Q: What does LDA give for copper aluminum disulfide (space group C2, No. 5) (remark: doubtful: it includes the strain energy of another functional's geometry)?
A: The formation energy is -0.75 eV per atom.

Task: estimate the GLLB-SC result for K3GeSe3 (space group C2/m) (-3.6% biaxial strain in the (010) plane).
Answer: theoretical minimum direct energy gap 3.433 eV

Q: What does GFN1-xTB (tight binding) give for Ga₂AlPAs₂ (space group I4̄m2, No. 119)?
A: The average volume per atom is 22.7 Å3/atom.

Q: What does PBEsol give for Cu₂In (space group R3m, No. 160) (fixed Ag₂In cell) (remark: doubtful)?
A: The ⟨v_F⟩ is 8.987 10⁵ m/s.

Task: estimate the r2SCAN result for Pb3SnS4 (space group C2/m).
Answer: minimum distance from Pb to its nearest neighbors 2.961 Å and longest Pb bond length in the first coordination shell 3.009 Å

Q: What does PBEsol give for Zr₂CSi (space group Pmn2₁, No. 31)?
A: The frequency of the lowest Γ-point optical mode (negative values denote imaginary frequencies) is 95.17 cm⁻¹.

Q: What does rVV10 give for ordered W₀.₇₅Mo₀.₂₅Se₂ (space group P6̄m2, No. 187) ((0001) plane strained biaxially by -1.2%)?
A: The average volume per atom is 21.0 Å3/atom.

Q: What does rSCAN give for VIr3 (space group Pm-3m)?
A: The theoretical energy gap is 0.00 eV.

Task: estimate the HSE06 result for Ba3FeBi2O9 (space group P-3m1) (at 3 GPa).
Answer: total magnetic moment per atom 0.31 Bohr magnetons per atom

Task: estimate the AM05 result for rock-salt strontium oxide (space group Fm3̄m, No. 225) (at a pressure of 12 GPa) (remark: doubtful).
Answer: hole effective mass (harmonic mean over directions) 0.953 m0

Q: What does r2SCAN+SOC give for Y₃Zn₂In (space group P4/mmm, No. 123)?
A: The theoretical energy gap is 0.00 eV.

Q: What does PET-MAD-S 1.6 (machine-learned potential) give for Ag₅Sn (space group C2, No. 5)?
A: The Hill-averaged shear modulus G_H is 24.92 GPa, the E_VRH is 68.07 GPa, the ν (Hill average) is 0.366, the longitudinal sound velocity v_l (polycrystalline) is 3.440 km/s, the shear sound speed (polycrystalline) is 1.582 km/s and the elastic Debye temperature θ_D is 201.4 K.

Q: What does HSE06 give for Al₇P₂As₃Sb₂ (space group R3m, No. 160)?
A: The formation energy is -0.51 eV per atom.

Task: estimate the r2SCAN result for Cr₃Cu₂ (space group I4/mmm, No. 139) (at a pressure of 4 GPa) (remark: doubtful).
Answer: average volume per atom 12.4 Å3/atom

Task: estimate the HSE06 result for Sr₂CdBi₂ (space group Cmc2₁, No. 36) (fixed Sr₂MgBi₂ cell).
Answer: theoretical energy gap 0.44 eV

Q: What does DD-r2SCANH give for CsPb₂F₅ (space group I4/mmm, No. 139) (+1.6% [100] uniaxial strain, lateral dimensions fixed)?
A: The theoretical energy gap is 6.46 eV.

Q: What does PBEsol give for ScTiMo₄ (space group F4̄3m, No. 216)?
A: The resistivity ρ at 300 K is 17.4 uOhm cm.

Task: estimate the HSE06 result for Ag2BrCl (space group Cmmm) (on the lattice of Na2BrCl).
Answer: theoretical minimum direct energy gap 2.746 eV

Task: estimate the r2SCAN result for Mg₂CdZnSe₃S (space group Cm, No. 8).
Answer: average volume per atom 25.0 Å3/atom

Q: What does AM05 give for Sr2AlVO6 (space group Fm-3m)?
A: The hole effective mass (harmonic mean over directions) is 1.071 m0.

Q: What does PBEsol give for YZrInGa (space group P4mm, No. 99)?
A: The frequency of the lowest Γ-point optical mode (negative values denote imaginary frequencies) is 97.70 cm⁻¹.

Task: estimate the r2SCAN+D4 result for Na₂CdBr₄ (space group Cmmm, No. 65).
Answer: formation energy -1.63 eV per atom

Q: What does GFN1-xTB (tight binding) give for SnSi₆C₇ (space group I4̄m2, No. 119) (remark: without LO-TO splitting)?
A: The highest Γ-point phonon frequency is 794 cm⁻¹.

Q: What does PBEsol give for β-tin ((100) plane strained biaxially by +1.6%)?
A: The average volume per atom is 27.0 Å3/atom.
Experiment gives unstrained Sn (I41/amd) a volume of 27.05 Å³/atom (diffraction).